Calculated properties

C15 NbCr2 [Fd-3m] | HSEsol | average DOS within approximately ±0.2 eV of the Fermi level: 0.601 states/eV per atom
TaNb₂N₃ [Amm2] | PBEsol | average DOS within approximately ±0.2 eV of the Fermi level: 0.099 states/eV per atom
W2Al [I4/mmm], on the lattice of V2Al | PBEsol | average DOS within approximately ±0.2 eV of the Fermi level: 0.824 states/eV per atom | average Fermi velocity: 3.386 10⁵ m/s
Ca₄La₂AlInO₂ [I4/mmm] | HISS | average DOS within approximately ±0.2 eV of the Fermi level: 0.116 states/eV per atom
Sc2TeS [R3m], +1% biaxial strain in the (11-20) plane | BEEF-vdW (remark: doubtful: the average over energy may be far from the value at the Fermi level itself, and can even change the other way) | average DOS within approximately ±0.2 eV of the Fermi level: 0.264 states/eV per atom
1T-tantalum diselenide | LDA (VWN) | average DOS within approximately ±0.2 eV of the Fermi level: 0.535 states/eV per atom | average Fermi velocity: 5.101 10⁵ m/s
MnInNO [Pmc2₁] | PBEsol+SOC (remark: not the ground state) | average DOS within approximately ±0.2 eV of the Fermi level: 0.163 states/eV per atom | maximum spin magnetic moment on a single atom: 4.222 μ_B | largest single-atom μ_orb (magnitude): 0.006 μ_B
gold (Au) [Fm3̄m], under uniaxial strain of +1% in the [110] direction | WC | average DOS within approximately ±0.2 eV of the Fermi level: 0.277 states/eV per atom | average Fermi velocity: 13.74 10⁵ m/s | unscreened plasma energy averaged over polarisation directions: 9.029 eV | ⟨ρλ⟩ (orientational average): 8.415 10⁻¹⁶ Ω m² | energy difference ΔE with respect to the unstrained lattice: 0.461 meV/atom | uniaxial stress (tension positive): 0.918 GPa; vs experiment: unstrained Au (Fm-3m): plasma energy 9.03 eV (Drude fit by eye to infrared optical constants)
Ir₂CuZn [C2/m] | HSE06 | average DOS within approximately ±0.2 eV of the Fermi level: 0.560 states/eV per atom | average Fermi velocity: 4.350 10⁵ m/s
Nb₄MoC₂N₃ [P6̄m2] | HSEsol | average DOS within approximately ±0.2 eV of the Fermi level: 0.281 states/eV per atom
ZrCuIn [F4̄3m] | HSEsol | average DOS within approximately ±0.2 eV of the Fermi level: 0.125 states/eV per atom | isotropic shear modulus μ (Hill approximation): 64.86 GPa | Hill-averaged Young's modulus: 163.9 GPa | elastic stiffness coefficient c11: 211.6 GPa | elastic stiffness coefficient c12: 67.12 GPa | elastic stiffness coefficient c44: 60.36 GPa
3R-NbSe2 [R3m], +1% biaxial strain in the (0001) plane | optB88-vdW | average DOS within approximately ±0.2 eV of the Fermi level: 1.041 states/eV per atom | average Fermi velocity: 2.109 10⁵ m/s | energy difference ΔE with respect to the unstrained lattice: 2.757 meV/atom | mean in-plane stress σ_∥ (positive = tensile): 1.687 GPa
ZrRhNiCu [Pmmm], under uniaxial strain of +4.5% in the [001] direction | r2SCAN | average DOS within approximately ±0.2 eV of the Fermi level: 0.188 states/eV per atom | average Fermi velocity: 4.076 10⁵ m/s | energy difference ΔE with respect to the unstrained lattice: 15.08 meV/atom | uniaxial stress (tension positive): 7.948 GPa
Mg₂Co₃Ga [R3̄m] | PBEsol | average DOS within approximately ±0.2 eV of the Fermi level: 0.893 states/eV per atom | spin polarization near E_F: -51.74 % | isotropic shear modulus μ (Hill approximation): 62.75 GPa | Hill-averaged Young's modulus: 161.1 GPa | elastic stiffness coefficient c11: 219.5 GPa | elastic stiffness coefficient c12: 95.98 GPa
MnAl₂Si [P6₃/mmc] | PBEsol | average DOS within approximately ±0.2 eV of the Fermi level: 0.435 states/eV per atom | isotropic shear modulus μ (Hill approximation): 88.91 GPa | Hill-averaged Young's modulus: 222.5 GPa | elastic stiffness coefficient c11: 299.9 GPa | elastic stiffness coefficient c12: 139.4 GPa | elastic stiffness coefficient c13: 57.57 GPa
BaSrCuGa [R3m] | r2SCAN | average DOS within approximately ±0.2 eV of the Fermi level: 0.814 states/eV per atom | average Fermi velocity: 2.449 10⁵ m/s | unscreened plasma energy averaged over polarisation directions: 2.080 eV | in-plane Drude plasma frequency: 2.467 eV | ⟨ρλ⟩ (orientational average): 51.29 10⁻¹⁶ Ω m² | basal-plane ρλ: 41.13 10⁻¹⁶ Ω m²
W₂Nb [Cmcm], under biaxial strain of +2.4% in the (100) plane, other dimensions fixed | PBEsol | average DOS within approximately ±0.2 eV of the Fermi level: 0.451 states/eV per atom | energy difference ΔE with respect to the unstrained lattice: 35.34 meV/atom | mean in-plane stress σ_∥ (positive = tensile): 13.75 GPa
TaMo₃ [P4/nmm] | HSE06 | average DOS within approximately ±0.2 eV of the Fermi level: 0.296 states/eV per atom
CrCoNi₂ [P4/mmm] | r2SCAN+SOC | average DOS within approximately ±0.2 eV of the Fermi level: 0.997 states/eV per atom | maximum spin magnetic moment on a single atom: 2.294 μ_B | largest single-atom μ_orb (magnitude): 0.051 μ_B
MgIrGa [I4mm], (001) plane strained biaxially by -1% | r2SCAN | average DOS within approximately ±0.2 eV of the Fermi level: 0.316 states/eV per atom | average Fermi velocity: 3.292 10⁵ m/s | energy difference ΔE with respect to the unstrained lattice: 2.086 meV/atom | mean in-plane stress σ_∥ (positive = tensile): -2.280 GPa
MoNi₆In [P4/mmm] | r2SCAN | average DOS within approximately ±0.2 eV of the Fermi level: 0.844 states/eV per atom
GeSiC [P3m1] | LDA | average DOS within approximately ±0.2 eV of the Fermi level: 0.179 states/eV per atom
W₃Ge [P4/mmm] | WC | average DOS within approximately ±0.2 eV of the Fermi level: 0.824 states/eV per atom | average Fermi velocity: 4.557 10⁵ m/s
Sc₂ZrIn [P4/mmm] | HSE06 | average DOS within approximately ±0.2 eV of the Fermi level: 0.677 states/eV per atom | average Fermi velocity: 3.952 10⁵ m/s
La₃AuZn₂ [P4/mmm] | vdW-DF2 | average DOS within approximately ±0.2 eV of the Fermi level: 1.142 states/eV per atom
HgY [Pm3̄m] | r2SCAN | average DOS within approximately ±0.2 eV of the Fermi level: 0.807 states/eV per atom | average Fermi velocity: 4.503 10⁵ m/s
Ni₂In₃ [P3̄m1], under uniaxial strain of -0.8% in the [112̄0] direction | PBEsol | average DOS within approximately ±0.2 eV of the Fermi level: 0.330 states/eV per atom | energy difference ΔE with respect to the unstrained lattice: 0.379 meV/atom | uniaxial stress (tension positive): -0.974 GPa
Mo3Al [Cmcm], on the lattice of Ta3Al | PBEsol (remark: doubtful: a control may not isolate what it is meant to, or may not be quite as described) | average DOS within approximately ±0.2 eV of the Fermi level: 0.590 states/eV per atom
TiRh₂Ge₂ [I4/mmm] | r2SCAN+rVV10 | average DOS within approximately ±0.2 eV of the Fermi level: 0.547 states/eV per atom
Hf₂Nb₂Ga [I4/mmm] | r2SCAN+SOC | average DOS within approximately ±0.2 eV of the Fermi level: 0.858 states/eV per atom
delafossite PtCoO₂, (0001) plane strained biaxially by +2.4% | v2-sregTM (remark: doubtful: the average over energy may be far from the value at the Fermi level itself, and can even change the other way) | average DOS within approximately ±0.2 eV of the Fermi level: 0.109 states/eV per atom
PtPdAgZn [Pmmm] | LDA+SOC | average DOS within approximately ±0.2 eV of the Fermi level: 0.430 states/eV per atom | average Fermi velocity: 5.914 10⁵ m/s